crystal	space group	system	method	remark	result	observed
Sr2HfSnO6	I4/m	-	GGA-PBEsol	-	unit-cell edge length a 5.698 angstrom; unit-cell edge length c 8.221 angstrom; ρ 7.073 g cm⁻³; average nearest-neighbor distance 2.164 angstrom; distance from hafnium to the closest atom in its first coordination shell 2.052 angstrom; longest Hf bond length in the first coordination shell 2.058 angstrom	-
ScSnGeSbSe5	P3m1	(0001) in-plane biaxial strain of +2%	r2SCAN0	-	calculated Eg 1.62 eV	-
InGa5Al2S8	P3m1	on the lattice of InGa5Al2Se8	PBE0@PBE	-	calculated Eg 2.14 eV	-
RbPbI2Br	P4/mmm	at p = 3 GPa	GGA-PBEsol	without LO-TO splitting	ω_max(Γ) 160 cm^-1	-
CrF3	R-3c	-	GGA-PBEsol	-	max. atomic spin moment ms 2.373 μB	ordered moment 3 μB (for Cr, 4.2 K)
spinel CdIn2O4	Fd-3m	(110) in-plane biaxial strain of +0.75%	PET-OMat-S (machine-learned potential)	-	volume 14.6 Å³ per atom	unstrained CdIn2O4 (Fd-3m): volume 13.75 Å³/atom (diffraction)
ordered Ge0.5Si2.5N4	I-4	-	HSE06@PBE	-	calculated Eg 5.17 eV	-
CoNiSi4	R-3m	-2.4% axial strain in the [0001] direction	GFN1-xTB (tight binding)	-	strain-induced change in total energy 3.470 meV/atom; stress along the uniaxial loading direction (positive for tension) -3.204 GPa	-
PtZnGe2	P-3m1	-	LDA	-	E_form -0.21 eV/atom	-
ordered Sn0.5Si0.5O2	Cc	-0.5% axial strain in the [100] direction	HSE06@PBE	-	calculated Eg 4.51 eV	-
ordered Ta1.6Nb0.4C	C2/m	+4.5% axial strain in the [100] direction	GGA-PBEsol	-	longest Ta bond length in the first coordination shell 2.199 angstrom; mean strain normal to the load axis -1.292 %	-
YScBN3	C2/m	-	optB88-vdW	-	direction-averaged hole mass mh (harmonic mean) 1.312 m_0	-
Mg2Ge2N3Cl3	R3	(10-10) in-plane biaxial strain of +2.4%	SevenNet-0 (machine-learned potential)	-	volume 16.1 Å³ per atom	-
Fe2CoNi	I-4m2	+2.4% uniaxial strain along [110]	PET-OMat-S (machine-learned potential)	-	volume 11.4 Å³ per atom	-
AlLuO3	P2_1/m	-	GGA-PBE	-	calculated direct band gap 3.909 eV	-
ordered Si0.5Ge0.5	Ama2	-	LDA	-	volume 20.6 Å³ per atom	-